How well do first-principles methods describe K2S2O7 (C2/c)?

Volume: lab: 14.95 Å³/atom (diffraction) | calculated: r2SCAN meta-GGA 14.87 Å³/atom; r2SCAN+rVV10 14.36 Å³/atom
Formation energy: lab: -1986.6 kJ/mol, or -1.8718 eV/atom (formation enthalpy, 298 K); -1984.5 kJ/mol, or -1.8698 eV/atom (formation enthalpy, monoclinic, 298 K); -475.4 kcal/mol, or -1.874 eV/atom (formation enthalpy) | calculated: r2SCAN meta-GGA -1.808 eV/atom; r2SCAN+rVV10 -1.856 eV/atom
Density: lab: 2.512 g/cm³ (298 K) | calculated: r2SCAN+rVV10 2.67 g/cm³; r2SCAN meta-GGA 2.58 g/cm³